Sc3N2S (space group P63/mmc, hexagonal)
functional: r2SCAN+rVV10
net moment: 0.00 μB/atom

In2CuPSe2 (space group I-4m2, tetragonal)
functional: HSE06 hybrid DFT
calculated least direct gap: 0.82 eV

TiZrCa2Si2O10 (space group P-1, triclinic)
functional: PBE0, of the electrons alone, at long wavelengths
birefringence: 0.127
refractive index: 1.867

BaO3 (space group Aea2, orthorhombic)
functional: r2SCAN+rVV10
energy of formation: -1.53 eV/atom

NiV2As3 (space group C2/m, monoclinic)
functional: r2SCAN meta-GGA
shear modulus: 75 GPa
Young's modulus: 184 GPa

Pt6TbCa (space group P4/mmm, tetragonal)
functional: r2SCAN meta-GGA
energy of formation: -0.86 eV/atom

K3NO4 (space group Pnma, orthorhombic)
functional: HSE06 hybrid DFT
volume: 15.6 Å³/atom
measured: volume = 15.38 Å³/atom (diffraction)

AlScMgO4(11-23) surface (space group R3m, rhombohedral)
functional: r2SCAN meta-GGA
surface energy: 1.69 J/m2